When SmMgAu (P-62m) is calculated with DFT-r2SCAN, the incompressibility is 73 GPa.
When Cu2MgSiSe2S2 (C2) is calculated with DFT-HSE06, the calculated minimum direct band gap is 2.49 eV and the calculated band gap in the presence of spin-orbit coupling is 2.46 eV.
When Ca10AlTi8NbSi10O50 (1 0 0) (P-1) is calculated with DFT-r2SCAN (remark: perhaps lowered by a distortion), the surface formation energy is 1.09 J/m^2.
We ran r2SCAN+rVV10 on KPrSe2 (R-3m) (remark: 4f moments left out) and found that its net magnetization is 0.00 μ_B/atom.
We ran DFT-r2SCAN on YPt2B (10-11) (P6222) and found that its workfunction is 3.11 eV.
When Zr48CrSi15 (P1) is calculated with DFT-r2SCAN, the G-modulus is 56 GPa and the Young's modulus of elasticity is 143 GPa.
We ran DFT-r2SCAN on NaPd6Sn4 (P-6m2) and found that its average volume per atom is 19.1 Å³/atom.
When Hf4N5 (I4/m) is calculated with r2SCAN+rVV10, the elongation of the equilibrium crystal shape is 1, the flatness of the Wulff polyhedron is 1, the dominant facet family's share of the equilibrium crystal shape (ECS) area is 58 %, the weighted surface energy of the Wulff shape is 1.72 J/m^2, the formation energy of a 5 nm nanoparticle is -1.736 eV atom⁻¹ and the sphericity of the equilibrium crystal shape is 0.85.
When As substituting for Se (As(Se)) in TeSeO4 (Ima2) is calculated with r2SCAN, against HSE06's band edges, the distance of the deepest charge transition level from the closer band edge is 1.00 eV and the acceptor ionization energy ΔEA from the valence band edge is 1.00 eV.
We ran HSE06 with spin-orbit coupling where it matters, at 300 K on MgHgCd2Se4 (I-42m) and found that its hole density-of-states effective mass (HSE06) is 1.11 m_0.
We ran DFT-PBEsol on BaAl3Si (I4mm) and found that its ρ_calc is 3.75 g cm⁻³, its E_compound − E_competing phases is 12 meV per atom and its total DOS at the Fermi energy is 0.40 per eV per atom.
Measurements on MgSnN2 (alloy, Fm-3m) find a band gap of 2.3 eV. When MgSnN2 (I41/amd) is calculated with DFT-HSE06, the calculated minimum direct band gap is 3.22 eV, the calculated band gap in the presence of spin-orbit coupling is 2.95 eV, the ρ_calc is 6.43 g cm⁻³ and the E_compound − E_competing phases is 104 meV per atom.
We ran DFT-r2SCAN on TaPd12In3 (Cmmm) and found that its average volume per atom is 15.8 Å³/atom.
When Sc4RhCu3 (Im-3m) is calculated with DFT-r2SCAN, the incompressibility is 108 GPa.
When Y2Zr2N3 (3 1 -1) (C2/m) is calculated with DFT-r2SCAN, the workfunction is 2.94 eV.
We ran a search for surface states (r2SCAN) on GaAl2N3 (Cmc21) (face: (0 1 0)) and found that its calculated energy range of the band gap covered by surface states is 1.10 eV, its calculated in-gap extent of occupied surface states above the bulk VBM is 0.34 eV and its calculated extension of empty surface states into the gap from the conduction band edge is 0.77 eV.
When BaCu2SnS4 (Ama2) is calculated with r2SCAN+rVV10, the G-modulus is 27 GPa and the Young's modulus of elasticity is 70 GPa.
When Fe4RhGa2 (10-14) (R-3m) is calculated with DFT-r2SCAN, the surface formation energy is 1.92 J/m^2.
We ran r2SCAN+rVV10 on Y5Ge3 (10-12) (P63/mcm) and found that its surface formation energy is 1.32 J/m^2.
We ran r2SCAN+U on LaCu3Cr4O12 (Im-3) and found that its Young's modulus of elasticity is 312 GPa.
We ran PBE0 on olivine-type NaGdGeO4 and found that its calculated energy band gap is 6.15 eV.
We ran r2SCAN+rVV10 on Sn2O3 (1 0 0) (P21/c) and found that its surface formation energy is 0.21 J/m^2.
When Mg2ZrSn(SO4)6 (R3) is calculated with r2SCANh, the net magnetization is 0.00 μ_B/atom.
We ran vdW-DF-cx on TiTaSe (P4/nmm) and found that its net magnetization is 0.00 μ_B/atom.